{"compound": "GaPtLi₂", "space_group": "F4̄3m", "method": "DFT-r2SCAN", "average volume per atom [A^3/atom]": 13.6, "experiment": "volume 13.97 Å³/atom (diffraction)"}
{"compound": "GeSi₂O₆", "space_group": "Ibam", "method": "DFT-r2SCAN", "average volume per atom [A^3/atom]": 14.5}
{"compound": "AlPO₄", "space_group": "Pnma", "method": "r2SCAN+U", "density ρ [g cm⁻³]": 3.33, "decomposition energy ΔEd (compound minus competing phases) [meV/atom]": 66, "experiment": "AlPO4 (berlinite (trigonal), P3121): density 2.62 g/cm³ (from lattice parameters)"}
{"compound": "HfLa₂O₅", "space_group": "Pnma", "method": "DFT-r2SCAN", "degree of elongation of the equilibrium particle shape": 1.1, "Wulff shape flatness": 1.07, "fraction of the Wulff shape covered by the predominant {hkl} family [%]": 46, "⟨γ⟩_Wulff [J m⁻²]": 0.934, "formation energy at a particle size of 5 nm [eV per atom]": -3.638, "sphericity of the equilibrium crystal shape": 0.89}
{"compound": "LiGe₃AsTe₅", "space_group": "R3m", "method": "HSE06+D3", "calculated band gap Eg [eV]": 0.58}
{"compound": "YKP₂O₇", "space_group": "P2₁/m", "method": "DFT-r2SCAN", "bulk modulus B [GPa]": 64}
{"compound": "Ba2Mg2MnF10", "space_group": "C2/m", "system": "neutral Mn vacancy, Mn-rich", "method": "r2SCAN+U", "defect formation energy [eV]": 5.19}
{"compound": "CuZr₆O", "space_group": "P1̄", "system": "(201) surface", "method": "r2SCAN+rVV10", "remark": "perhaps lowered by a distortion", "surface energy γ [J m⁻²]": 1.87}
{"compound": "As2Te2S", "space_group": "R-3m", "system": "interstitial Mg", "method": "the study of a defect (r2SCAN+rVV10, against HSE06's band edges)", "defect formation energy E_f (EF at midgap, most favorable chemical potentials) [eV]": 2.21, "formation energy of the interstitial with the Fermi level at midgap, referenced to the pure element [eV]": -0.88}
{"compound": "ScSb3Te6", "space_group": "R-3m", "system": "C on Te's site", "method": "the study of a defect (r2SCAN+rVV10, along one configuration coordinate)", "defect luminescence FWHM at 300 K [eV]": 0.20, "HR factor of the defect": 6.0}
{"compound": "ZnBaF₄", "space_group": "Cmc2₁", "method": "DFT-HSE06", "calculated band gap Eg [eV]": 7.14}
{"compound": "Ir₂B₃", "space_group": "P6₃/mmc", "method": "DFT-r2SCAN", "bulk modulus B [GPa]": 301}
{"compound": "Ga₇Cd₈ScP₈S₈", "space_group": "P1", "method": "r2SCANh", "calculated band gap in the presence of spin-orbit coupling [eV]": 2.45, "density ρ [g cm⁻³]": 4.41, "decomposition energy ΔEd (compound minus competing phases) [meV/atom]": 74}
{"compound": "InTi₂N MAX phase", "method": "DFT-r2SCAN", "magnetization M [μB/atom]": 0.00}
{"compound": "SnNiP", "space_group": "Pbca", "method": "DFT-r2SCAN", "average volume per atom [A^3/atom]": 16.7}
{"compound": "Pd₆ZrDy", "space_group": "P4/mmm", "method": "DFT-r2SCAN", "remark": "4f moments left out", "magnetization M [μB/atom]": 0.00}
{"compound": "RhSr₄O₆", "space_group": "R3̄c", "method": "DFT-r2SCAN", "remark": "the magnetic order is undecided", "maximum atomic magnetic moment μ_max [Bohr magnetons]": 0.52, "volume magnetization μ0M [T]": 0.07, "energy advantage of parallel spin alignment over the best alternative arrangement [meV per magnetic atom]": 0.0, "experiment": "ordered moment 0.66 μB (for Rh, at 3 K, by neutron diffraction, on a polycrystal)"}
{"compound": "Tl2Hf(BO3)2", "space_group": "R-3m", "system": "(0001) surface", "method": "r2SCAN+rVV10", "electron affinity at the semilocal level [eV]": 1.22, "depth of the valence band maximum below the vacuum level in semilocal DFT [eV]": 5.19}
{"compound": "CuMnBaAs₂", "space_group": "P4/nmm", "system": "(103) surface", "method": "DFT-r2SCAN", "workfunction [eV]": 3.78}
{"compound": "NpNa₂O₄", "space_group": "Pbca", "method": "r2SCAN+U", "remark": "the crystal is unstable", "energy cost of O₂ loss [eV per molecule]": 2.91}
{"compound": "NbTlB₂O₆", "space_group": "Pna2₁", "method": "DFT-HSE06", "calculated band gap Eg [eV]": 4.80}
{"compound": "Pt₁₆WY₁₅P₁₆", "space_group": "Fmm2", "method": "DFT-r2SCAN", "average volume per atom [A^3/atom]": 18.7}
{"compound": "rock-salt MgO", "system": "Li_Mg", "method": "r2SCAN, against HSE06's band edges", "defect acceptor level above the valence band edge [eV]": 1.26, "distance of the deepest charge transition level from the closer band edge [eV]": 1.26}
{"compound": "Bi₂Mg₂Sr", "space_group": "P3̄m1", "method": "DFT-HSE06", "calculated Eg (direct) [eV]": 1.06, "calculated band gap in the presence of spin-orbit coupling [eV]": 0.41}